Simulation summary

[r2SCAN] BaSrAsI (P-3m1): calculated band gap = 1.65 eV
[r2SCAN+U+rVV10] calcite-type VBO3: calculated band gap = 1.11 eV
[r2SCAN+U] Zn3FeInO6 (R3m): calculated band gap = 1.85 eV
[HSE06] CsAuICl2 (I4/mmm): calculated band gap = 1.49 eV
[HSE06] NaCuHf2Se5 (Cmcm): calculated band gap = 1.20 eV
[PBE] Fe2Si (P-3m1): calculated band gap = 0.00 eV
[r2SCAN] Sc2Cl3 (C2/m): calculated band gap = 0.70 eV
[r2SCAN] NaLiTe (P63/mmc): calculated band gap = 2.86 eV
[HSEsol] BeInAlTe4 (I-4): calculated band gap = 1.69 eV
[GW (G0W0@r2SCAN)] delafossite AgAlO2 (R-3m), start: r²SCAN: calculated band gap = 2.99 eV [experimental value: optical gap = 3.6 eV (powder, diffuse reflectance)]
[DD-RSH-CAM with spin-orbit coupling] RbKBi2O4 (C2): calculated band gap = 3.96 eV
[an optimally tuned hybrid with spin-orbit coupling] layered perovskite Rb2MgF4: calculated band gap = 11.92 eV
[GW (G0W0@r2SCAN)] Cs2CdSn (Cmcm), start: r²SCAN: calculated band gap = 0.82 eV
[HSE06] InGe2I4Cl (Fmm2): calculated band gap = 1.56 eV
[r2SCAN+U] Sr2LaFe3O9 (P-3c1): calculated band gap = 0.39 eV
[r2SCAN] CoCrVO7 (P1): calculated band gap = 0.88 eV
[HSE06] Ca2NBr (R-3m): calculated band gap = 3.55 eV
[r2SCAN] Fe5Be2Si3 (R-3m): calculated band gap = 0.00 eV
[r2SCAN+rVV10] K4Ra2SnAs4 (P63): calculated band gap = 0.73 eV
[r2SCAN] TiIrPt2 (P4/mmm): calculated band gap = 0.00 eV
[GW (G0W0@r2SCAN)] La2SeS2 (Pnma), start: r²SCAN: calculated band gap = 1.85 eV
[HSE06] CsSmO2 (P63/mmc) (remark: 4f levels left out): calculated band gap = 4.21 eV
[r2SCAN] K2Ba4W2O11 (P1): calculated band gap = 3.66 eV
[HSE06] InSn2Br5 (I4/mcm): calculated band gap = 2.80 eV